| Compound | Symmetry | Case | Functional | Remark | Calculated energy band gap [eV] | measured |
|---|---|---|---|---|---|---|
| phenacite-type Zn$_2$GeO$_4$ | - | - | HSE06 | - | 4.07 | band gap = 4.68 eV |
| Rb$_2$W(O$_2$)$_4$ | P2$_1$/c | - | HSE06 | - | 4.18 | - |
| PbSn(BO3)2 | R-3 | - | G0W0 with spin-orbit coupling | - | 5.61 | - |
| ordered CdSe$_{0.2}$S$_{0.8}$ | R3m | - | r2SCAN | - | 1.18 | - |
| omega-Zr | P6/mmm | - | r2SCAN | - | 0.00 | band gap = 0 eV (ω, a metal, no gap) |
| ScHf$_7$O$_{16}$ | Fm-3m | - | r2SCAN0 | - | 0.00 | - |
| Al$_7$IrW$_{12}$O$_{48}$ | P1 | - | HSE06 | - | 3.91 | - |
| WNiP | P-62m | - | OFR2 | - | 0.00 | - |
| olivine-type Ca$_2$SiSe$_4$ | - | - | r2SCANh | - | 3.50 | - |
| Be$_7$Cd$_8$SnGe$_{16}$P$_{32}$ | C2 | non-spin-polarized | r2SCANh | - | 0.30 | - |
| Cs2GeO2 | P-1 | - | G0W0 with spin-orbit coupling | - | 3.55 | - |
| BaCu$_2$ZnSe$_3$ | P4$_2$/mmc | - | HSE06 | - | 0.42 | - |
| Bi$_7$RhGe$_8$Te$_{20}$ | P3m1 | - | HSE06 | - | 0.98 | - |
| PrTa$_3$O$_9$ | P2$_1$/m | - | HSE06 | 4f levels left out | 4.03 | - |
| β-TaON | P2$_1$/c | - | evGW0 | - | 3.13 | band gap = 2.5 eV |
| SrCu2As2 | I4/mmm | - | r2SCANh | - | 0.00 | band gap = 0 eV (a metal, no gap) |